First-principles data

Q: What does DFT-r2SCAN give for Li2Al2SiO6 (space group C222)?
A: The bulk modulus is 121 GPa.

Q: What does HSE06, with r²SCAN's spin-orbit correction give for CuAl2AsSe2 (space group I-4m2)?
A: The calculated band gap in the cell is 1.82 eV.

Task: estimate the r²SCAN, harmonic result for BaO3 (space group Aea2).
Answer: lowest optical phonon at Γ (negative if imaginary) by r2SCAN 44 cm⁻¹, highest phonon at Γ without the LO shift by r2SCAN 916 cm⁻¹, lowest phonon among the waves that double the cell (negative if imaginary) by r2SCAN 47 cm⁻¹, most imaginary phonon (negative, or 0 if there is none) by r2SCAN 0 cm⁻¹, top of the phonon spectrum by r2SCAN 916 cm⁻¹ and mean phonon frequency by r2SCAN 305 cm⁻¹

Q: What does DFT-r2SCAN give for CuCdAlS3 (space group Cm)?
A: The net moment is 0.0 μB per atom.

Q: What does DFT-HSE06 give for alpha-bismuth oxide (space group P21/c)?
A: The calculated least direct gap is 3.59 eV.
In the lab, Bi2O3 (β, tetragonal, P-421c) shows a band gap of 2.58 eV.

Q: What does DFT-r2SCAN give for Ag2CdSnSe2S2 (space group C2)?
A: The calculated band gap is 0.4 eV.

Task: estimate the DFT-r2SCAN result for Co2Zn11 (space group I-43m).
Answer: bulk modulus 115 GPa

Task: estimate the r²SCAN+rVV10 result for the (100) face of TlBiP2S6 (space group P21).
Answer: surface energy 0.3 J/m²

Q: What does a calculation of effective masses (r²SCAN on HSE06's structure, without spin-orbit coupling) give for Zn2GeS4 (space group I-42m)?
A: The distance from the holes' edge to the other spin's is 0.00 eV.

Q: What does r²SCAN+U give for LiFeSi4O10 (space group P2/c)?
A: The density is 2.50 g/cm³ and the energy above competing phases is 27 meV/atom.

Task: estimate the PBEsol+DMFT at 600 K, paramagnetic result for Ca3Ru2O7 (space group Cmc21).
Answer: mass enhancement by DMFT 3.51, electronic heat capacity coefficient γ by DMFT, per formula unit 116.2 mJ/(mol K²), largest instantaneous local moment along one axis by DMFT 1.96 μB, paramagnet's largest lasting local moment along one axis by DMFT 1.46 μB and paramagnet's gap by DMFT 0.0 eV

Q: What does DFT-r2SCAN give for the (10-10) surface of TiVGeC (space group P63mc)?
A: The work function is 4.0 eV.

Task: estimate the DFT-HSE06 result for Pd15Cu4Cd (space group P4/mmm).
Answer: calculated band gap 0.0 eV

Q: What does DFT-r2SCAN give for NiAuSn (space group Pnma)?
A: The net moment is 0.0 μB per atom.

Task: estimate the r²SCAN+U result for Li4Ti7O16 (space group Pnnm).
Answer: net moment 0.0 μB per atom

Task: estimate the r²SCAN+rVV10 result for Ba2CdTe3 (space group Pnma).
Answer: volume 38 Å³ per atom
As measured, it has a volume of 37.20 Å³/atom (293 K, diffraction).

Task: estimate the DFT-r2SCAN result for B1 ytterbium arsenide.
Answer: energy of formation -1.4 eV per atom
Experiment gives it a formation enthalpy of -61.8 kcal/mol, or -1.34 eV/atom (NaCl structure).

Task: estimate the DFT-PBEsol result for Ga2GeSe (space group I-42d).
Answer: density 5.12 g/cm³ and energy above competing phases 13 meV/atom

Task: estimate the diffusion Monte Carlo on cohesion (with LDA's fixed nodes, against r²SCAN) result for ScAl2F9 (space group P-3m1).
Answer: correction by diffusion Monte Carlo to the cohesive energy 0.00 eV per atom

Task: estimate the r²SCAN+rVV10 result for Zr5Te4 (space group I4/m).
Answer: energy of formation -1.0 eV per atom

Task: estimate the evGW0 from r²SCAN result for C5H8S2 (space group P21/c).
Answer: least direct gap by evGW0 6.83 eV

Task: estimate the DFT-PBEsol result for NbCoB3 (space group Cmcm).
Answer: shear modulus 208 GPa and Young's modulus 510 GPa

Q: What does DFT-r2SCAN give for YTaN2 (space group Pnma)?
A: The shear modulus is 155 GPa and the Young's modulus is 380 GPa.

Q: What does derived from the RPA on formation and cohesion (on r²SCAN's orbitals) give for ZrTi2H4 (space group Fd-3m)?
A: The formation energy per H atom by the RPA is -0.776 eV.